Calculated properties

With LDA, we obtain for Sr2Au4ZnSi3 (space group P-4m2) a density of states N(E) averaged over approximately EF ± 0.4 eV of 0.392 states/eV per atom. Calculations on Al substituting for Ni in MnNiSn (space group F-43m) (1 in 8) with BLYP (remark: doubtful) yield a density of states N(E) averaged over approximately EF ± 0.4 eV of 0.456 states/eV per atom. Calculations on TaW (space group P-1) with mBEEF yield a density of states N(E) averaged over approximately EF ± 0.4 eV of 0.706 states/eV per atom. Calculations on a neutral Cu vacancy in CuPtSb (space group F-43m) (24-atom cell) with TM yield a density of states N(E) averaged over approximately EF ± 0.4 eV of 0.501 states/eV per atom. With LDA, we obtain for Mg8Rh2Au (space group C2/m) a density of states N(E) averaged over approximately EF ± 0.4 eV of 0.352 states/eV per atom. With r²SCAN+rVV10, we obtain for Sc2Ni5Cu5 (space group Pmmm) a density of states N(E) averaged over approximately EF ± 0.4 eV of 0.684 states/eV per atom. Calculations on In_Sb in Sc6Sb2P (space group P-62m) (16.7% In) with PBEsol yield a density of states N(E) averaged over approximately EF ± 0.4 eV of 1.234 states/eV per atom. Calculations on Au_Ni (3-fold site) in Ti4NbNi3Ge4 (space group Pm) (1 in 6) with r²SCAN yield a density of states N(E) averaged over approximately EF ± 0.4 eV of 0.652 states/eV per atom. Calculations on a neutral Ni vacancy in Rh2NiAl3 (space group P4/mmm) (24-atom cell) with r²SCAN+rVV10 yield a density of states N(E) averaged over approximately EF ± 0.4 eV of 0.307 states/eV per atom. Calculations on Mo substituting for V in A15 V3Ge (space group Pm-3n) (16.7% Mo) with LAK yield a density of states N(E) averaged over approximately EF ± 0.4 eV of 0.987 states/eV per atom. With optB88-vdW, we obtain for La4PtNiPd2 (space group Pmm2) a density of states N(E) averaged over approximately EF ± 0.4 eV of 0.789 states/eV per atom. Calculations on Ni_Co (6-fold site) in LaCo4B (space group P6/mmm) (4.17% Ni) with HSE12s yield a density of states N(E) averaged over approximately EF ± 0.4 eV of 0.414 states/eV per atom and a near-EF spin polarization of -14.67 %. Calculations on Y3IrPd2Al3 (space group P31m) with rev-vdW-DF2 yield a density of states N(E) averaged over approximately EF ± 0.4 eV of 0.691 states/eV per atom. With OFR2, we obtain for Ni_Ru in modified-fluorite ruthenium dioxide (1 in 16) a density of states N(E) averaged over approximately EF ± 0.4 eV of 0.516 states/eV per atom. With PBEsol, we obtain for Si_Ge (12-fold site) in LaGe3 (space group R-3m) (2.78% Si) (remark: doubtful) a density of states N(E) averaged over approximately EF ± 0.4 eV of 0.484 states/eV per atom. Calculations on Na_Zr in ZrIr5P (space group P4/mmm) (1 in 4) with SG4 yield a density of states N(E) averaged over approximately EF ± 0.4 eV of 0.751 states/eV per atom. With r²SCAN, we obtain for Ca_Al× in CaCu2Al (space group P63/mmc) (32-atom cell) a density of states N(E) averaged over approximately EF ± 0.4 eV of 0.444 states/eV per atom. With HSE06, we obtain for Au substituting for In (4-fold site) in Ba2Mg4In3Ga (space group C222) (1 in 9) a density of states N(E) averaged over approximately EF ± 0.4 eV of 0.490 states/eV per atom. With MGGAC, we obtain for Cu3PS4 (copper thiophosphate) (space group P-43m) a density of states N(E) averaged over approximately EF ± 0.4 eV of 0.111 states/eV per atom. With EV93, we obtain for Mn3Si (space group Fm-3m) (remark: doubtful: the result may owe much to the strain of another method's geometry) a density of states N(E) averaged over approximately EF ± 0.4 eV of 0.760 states/eV per atom, a near-EF spin polarization of 83.71 % and a maximum atom-resolved spin moment of 2.586 μB. Measurements on it find an ordered moment of 1.72 μB (single crystal, for Mn, single-crystal neutron diffraction). With vdW-DF-C09, we obtain for V3N2 (space group R-3c) a density of states N(E) averaged over approximately EF ± 0.4 eV of 0.695 states/eV per atom. Calculations on Pd4Au3In2 (space group C2/m) with AM05 yield a density of states N(E) averaged over approximately EF ± 0.4 eV of 0.346 states/eV per atom. Calculations on Ge_Si (next to 3 Hf and 6 Pt) in ScHfPt4Si2 (space group Amm2) (25% Ge) with WC yield a density of states N(E) averaged over approximately EF ± 0.4 eV of 0.354 states/eV per atom. Calculations on CuGa4AlO8 (space group F-43m) with r²SCAN yield a density of states N(E) averaged over approximately EF ± 0.4 eV of 0.491 states/eV per atom.